First-principles data

Q: What does PBE give for the (001) surface of Ag [Fm-3m] (8.0 Å film)?
A: The vacuum work function is 3.92 eV.
As measured, it has a work function of 4.64 eV (fcc, single crystal, (001) face).

Task: estimate the optB88-vdW result for a (1 0 1)-oriented C16 CuAl2 surface (9.4 Å film).
Answer: vacuum work function 4.55 eV

Q: What does PBEsol give for the (110) surface of B2 CoFe [Pm-3m] (5.9 Å film)?
A: The vacuum work function is 5.00 eV.

Q: What does PBE give for the (10-11) surface of hcp Rh [P63/mmc] (6.2 Å film)?
A: The vacuum work function is 5.04 eV.
Experimentally, Rh (Fm-3m) has a work function of 4.98 eV (thermionic emission).

Q: What does r2SCAN give for a (1 0 0)-oriented CuZrSiP surface [P4/nmm, No. 129] (3.6 Å film)?
A: The vacuum work function is 4.67 eV.

Task: estimate the PBEsol result for a (111) film of CoSi2 (about 9 Å thick, with Cu for the outermost Si).
Answer: vacuum work function 4.45 eV

Task: estimate the HSE06 result for a (10-11) film of Sb (about 11 Å thick) (remark: doubtful: this k-mesh is coarse for a metal).
Answer: vacuum work function 4.87 eV

Task: estimate the PBE+D4 result for a (1 0 0)-oriented InCuF4 surface [C2/m, No. 12] (13.7 Å film).
Answer: vacuum work function 5.24 eV

Task: estimate the PBE result for a (1 1 0)-oriented NiPdGeSi surface [Pmm2, No. 25] (7.0 Å film).
Answer: vacuum work function 4.59 eV

Task: estimate the LDA result for a (1 1 1)-oriented Li3As surface [Pm-3m, No. 221] (11.4 Å film).
Answer: vacuum work function 4.02 eV

Task: estimate the PBEsol result for a (1 0 0)-oriented SnPdAuAg surface [Pmn21, No. 31] (9.4 Å film).
Answer: vacuum work function 4.75 eV

Q: What does PBE give for a (1 1 0)-oriented α-LaC2 surface (16.8 Å film)?
A: The vacuum work function is 2.37 eV.

Q: What does PBE give for a (0 1 0)-oriented PtIrSi2 surface [P21/m, No. 11] (7.1 Å film)?
A: The vacuum work function is 4.92 eV.

Task: estimate the r2SCAN result for a (10-10)-oriented Mo2Nb surface [P-3m1, No. 164] (15.5 Å film).
Answer: vacuum work function 3.95 eV

Task: estimate the PBE result for the (100) surface of Mn2AlSb [P21] (4.9 Å film).
Answer: vacuum work function 4.27 eV

Q: What does PBEsol give for a (1 0 0)-oriented orthorhombic NiGe surface [Pnma, No. 62] (5.3 Å film)?
A: The vacuum work function is 4.52 eV.

Q: What does LDA give for a (111) film of Au (about 12 Å thick)?
A: The vacuum work function is 5.64 eV.

Task: estimate the LDA result for a (0 0 1)-oriented FeAgAs surface [P4/nmm, No. 129] (12.2 Å film) (remark: doubtful).
Answer: vacuum work function 3.94 eV

Q: What does PBE give for a (1 1 0)-oriented Au2NiPd surface [P4/mmm, No. 123] (4.1 Å film)?
A: The vacuum work function is 5.31 eV.

Q: What does PBEsol give for a (11-20)-oriented rhombohedral As surface (9.5 Å film)?
A: The vacuum work function is 4.80 eV.
Experimentally, As (R-3m) has a work function of 4.72 eV (photoelectric).

Q: What does LDA give for a (1 1 0)-oriented CsCl-type CeTe surface (5.3 Å film)?
A: The vacuum work function is 3.09 eV.

Q: What does PBEsol give for a (0 0 1)-oriented alpha-Fe surface (7.0 Å film)?
A: The vacuum work function is 4.00 eV.
When it is measured, the work function is 4.67 eV ((001) face).

Q: What does r2SCAN+rVV10 give for a (0 0 1)-oriented orthorhombic RuZrP surface (14.6 Å film)?
A: The vacuum work function is 3.48 eV.

Q: What does r2SCAN+rVV10 give for a (1 1 0)-oriented TiHf3CN3 surface [P4mm, No. 99] (6.8 Å film)?
A: The vacuum work function is 2.53 eV.